{"compound": "corundum-type Ga₂O₃", "system": "at 15 GPa", "method": "GGA-PBE", "calculated smallest direct gap [eV]": 3.714, "experiment": "Ga2O3 (α (corundum), R-3c) at ambient pressure: smallest direct gap 5.3 eV"}
{"compound": "W₃MoSe₁₂", "space_group": "P4", "system": "at 2 GPa", "method": "revPBE", "calculated smallest direct gap [eV]": 0.413}
{"compound": "ZrWO5", "space_group": "Pm", "method": "GW (G₀W₀@PBE)", "calculated smallest direct gap [eV]": 2.296}
{"compound": "SbBr3", "space_group": "P63", "method": "GGA-PBEsol", "calculated smallest direct gap [eV]": 2.233}
{"compound": "β-Si₃N₄", "method": "GGA-PBE", "calculated smallest direct gap [eV]": 4.440, "experiment": "Si3N4 (γ, spinel, Fd-3m): band gap 5.05 eV (direct)"}
{"compound": "Cd₃HgTe₄", "space_group": "Pm", "system": "+3% uniaxial strain along [010], other dimensions held", "method": "HSE06@PBE", "calculated smallest direct gap [eV]": 0.745, "experiment": "Cd0.75Hg0.25Te (alloy, F-43m): optical gap 1.03 eV (film, electrodeposited, annealed at 300 C, optical absorption)"}
{"compound": "BN", "space_group": "Fmm2", "system": "-2% uniaxial strain along [010]", "method": "rev-vdW-DF2", "calculated smallest direct gap [eV]": 4.492, "experiment": "BN (hexagonal layered, P63/mmc): smallest direct gap 6.36 eV (film, 300 K, photocurrent excitation spectroscopy)"}
{"compound": "SnSi₃Ge₄", "space_group": "P-43m", "method": "HSE", "calculated smallest direct gap [eV]": 0.816}
{"compound": "ilmenite NaSbO₃", "system": "-1% biaxial strain in the (0001) plane", "method": "HSE", "calculated smallest direct gap [eV]": 4.807, "experiment": "unstrained NaSbO3 (ilmenite, R-3): band gap 3.6 eV"}
{"compound": "Pb2HfTiO6", "space_group": "Fm-3m", "method": "DFT-LDA", "calculated smallest direct gap [eV]": 2.471}
{"compound": "SnGeSi4N8", "space_group": "Pm", "system": "+1% biaxial strain in the (001) plane, other dimensions held", "method": "GGA-PBE", "calculated smallest direct gap [eV]": 2.617}
{"compound": "SnGeO4", "space_group": "Cmmm", "system": "+2% biaxial strain in the (001) plane", "method": "WC", "calculated smallest direct gap [eV]": 0.741}